| Crystal | Space group | System | Functional | Result | measured |
|---|---|---|---|---|---|
| NiPt2IrSi4 | Pm | - | PET-OMat-S (machine-learned potential) | wavenumber of the lowest-lying optical phonon at the Brillouin zone centre (negative if imaginary) 64.09 cm^-1 | - |
| GeO2 | Pa-3 | - | PET-OMat-S (machine-learned potential) | wavenumber of the lowest-lying optical phonon at the Brillouin zone centre (negative if imaginary) 175.8 cm^-1 | - |
| InCoAgPd3 | P3m1 | - | MACE-MPA-0 (machine-learned potential) | wavenumber of the lowest-lying optical phonon at the Brillouin zone centre (negative if imaginary) 71.14 cm^-1 | - |
| Ga2TeSe | R3m | +0.75% strain applied along the [1-100] axis | PBE+D3(BJ) | wavenumber of the lowest-lying optical phonon at the Brillouin zone centre (negative if imaginary) 49.28 cm^-1 | - |
| Al5Nb | P6_322 | -0.8% strain applied along the [0001] axis | PBE | wavenumber of the lowest-lying optical phonon at the Brillouin zone centre (negative if imaginary) 124.3 cm^-1 | - |
| RbNaSeO4 | P-3m1 | - | MACE-MPA-0+D3(BJ) (machine-learned potential) | wavenumber of the lowest-lying optical phonon at the Brillouin zone centre (negative if imaginary) -39.34 cm^-1 | - |
| SnGeSi6 | P-42m | at p = 2 GPa | GFN1-xTB (tight binding) | wavenumber of the lowest-lying optical phonon at the Brillouin zone centre (negative if imaginary) 53.06 cm^-1 | - |
| NbTaK2O6 | P4/mmm | +4.5% strain applied along the [100] axis | r²SCAN+SOC | wavenumber of the lowest-lying optical phonon at the Brillouin zone centre (negative if imaginary) -364.7 cm^-1 | - |
| B2 FeTi | - | biaxial ε∥ = +3.6%, (001) plane | AM05 | wavenumber of the lowest-lying optical phonon at the Brillouin zone centre (negative if imaginary) 221.8 cm^-1 | - |
| W2MoTa | Pmmm | - | PBEsol | wavenumber of the lowest-lying optical phonon at the Brillouin zone centre (negative if imaginary) 144.6 cm^-1 | - |
| CuNb | P6_3/mmc | - | PET-OMat-S (machine-learned potential) | wavenumber of the lowest-lying optical phonon at the Brillouin zone centre (negative if imaginary) 134.0 cm^-1 | - |
| 1T-platinum diselenide | - | - | LDA | wavenumber of the lowest-lying optical phonon at the Brillouin zone centre (negative if imaginary) 165.3 cm^-1 | - |
| NiPtSi | F-43m | - | LDA | wavenumber of the lowest-lying optical phonon at the Brillouin zone centre (negative if imaginary) 214.2 cm^-1 | - |
| hexagonal zinc sulfide | - | -3% axial strain along [11-20] at fixed cross-section | PBEsol | wavenumber of the lowest-lying optical phonon at the Brillouin zone centre (negative if imaginary) 67.58 cm^-1; average electronic part of the relative permittivity 6.007 | unstrained ZnS (zincblende, F-43m): electronic permittivity 5 |
| WTa | Cmmm | -3% strain applied along the [010] axis | PBEsol | wavenumber of the lowest-lying optical phonon at the Brillouin zone centre (negative if imaginary) 132.5 cm^-1 | - |
| MgKAs | P4/nmm | biaxial ε∥ = +3%, (100) plane | PET-OMAD-S (machine-learned potential) | wavenumber of the lowest-lying optical phonon at the Brillouin zone centre (negative if imaginary) 89.75 cm^-1 | - |
| InSc2B2N5 | Immm | - | PET-MAD-S 1.6 (machine-learned potential) | wavenumber of the lowest-lying optical phonon at the Brillouin zone centre (negative if imaginary) -614.1 cm^-1 | - |
| Ru4GeSn3 | R3 | - | SevenNet-l3i5 (machine-learned potential) | wavenumber of the lowest-lying optical phonon at the Brillouin zone centre (negative if imaginary) 79.98 cm^-1 | - |
| BaYSiH | P-6m2 | - | PBEsol | wavenumber of the lowest-lying optical phonon at the Brillouin zone centre (negative if imaginary) 82.47 cm^-1 | - |
| FeMgZnH6 | F-43m | - | MACE-MPA-0+D3(BJ) (machine-learned potential) | wavenumber of the lowest-lying optical phonon at the Brillouin zone centre (negative if imaginary) 101.4 cm^-1 | - |
| MgCdS2 | R-3m | -1.5% biaxial strain in the (0001) plane | PBE | wavenumber of the lowest-lying optical phonon at the Brillouin zone centre (negative if imaginary) 110.2 cm^-1; average electronic part of the relative permittivity 6.867; directionally averaged long-wavelength refractive index 2.620 | - |
| KRbCl2 | P4/mmm | +1.5% strain applied along the [100] axis | PBE | wavenumber of the lowest-lying optical phonon at the Brillouin zone centre (negative if imaginary) 48.57 cm^-1; average electronic part of the relative permittivity 2.273; directionally averaged long-wavelength refractive index 1.508 | - |
| BC8 silicon | - | biaxial ε∥ = -1.5%, (001) plane | EDIP (force field) | wavenumber of the lowest-lying optical phonon at the Brillouin zone centre (negative if imaginary) 66.38 cm^-1 | - |
| AlGa2InSe6 | R3 | - | PBEsol | wavenumber of the lowest-lying optical phonon at the Brillouin zone centre (negative if imaginary) 54.08 cm^-1 | - |
| ZnCdO2 | P3m1 | biaxial ε∥ = -1.5%, (0001) plane | LDA | wavenumber of the lowest-lying optical phonon at the Brillouin zone centre (negative if imaginary) 59.97 cm^-1 | - |
| SnSiO4 | Cmmm | biaxial ε∥ = +2.4%, (010) plane | PBE | wavenumber of the lowest-lying optical phonon at the Brillouin zone centre (negative if imaginary) 170.1 cm^-1 | - |
| 2H-copper aluminum oxide | - | at p = 10 GPa | PBEsol | wavenumber of the lowest-lying optical phonon at the Brillouin zone centre (negative if imaginary) 66.46 cm^-1; average electronic part of the relative permittivity 5.791 | CuAlO2 (R-3m) at ambient pressure: electronic permittivity 5.1 (single crystal, in the basal plane, fit to refractive-index dispersion from interference fringes) |
| NaNCO | R3m | - | PBE | wavenumber of the lowest-lying optical phonon at the Brillouin zone centre (negative if imaginary) 112.6 cm^-1; average electronic part of the relative permittivity 2.143; directionally averaged long-wavelength refractive index 1.464; optical anisotropy Δn (ne − no) 0.258 | refractive index 1.389 (F5_1 type, at 589 nm, in the basal plane) |
| Sn2CGe | P-4m2 | - | MACE-MPA-0 (machine-learned potential) | wavenumber of the lowest-lying optical phonon at the Brillouin zone centre (negative if imaginary) 91.95 cm^-1 | - |
| LiPtSi | F-43m | - | PBEsol | wavenumber of the lowest-lying optical phonon at the Brillouin zone centre (negative if imaginary) 263.7 cm^-1 | - |
| LuFeCrO4 | R3m | - | CHGNet 0.3.0 (machine-learned potential) | wavenumber of the lowest-lying optical phonon at the Brillouin zone centre (negative if imaginary) 63.17 cm^-1 | - |
| Na2TaNbO6 | P4/mmm | - | r2SCAN | wavenumber of the lowest-lying optical phonon at the Brillouin zone centre (negative if imaginary) -163.1 cm^-1 | - |